compound & space group & case & measured & theory & calculated maximum bandgap in the neighbourhood of the Fermi energy [eV] & calculated electronic gap between occupied and empty levels [eV] \\
\hline
rhombohedral Rb2CdSe2O6 & R-3m & arsenic on the oxygen site, substitution level 1/24 & undoped Rb2CdSe2O6 (R-3m): band gap = 4.75 eV (powder, UV-vis diffuse reflectance) & DFT-PBEsol & 1.973 & 0.479 \\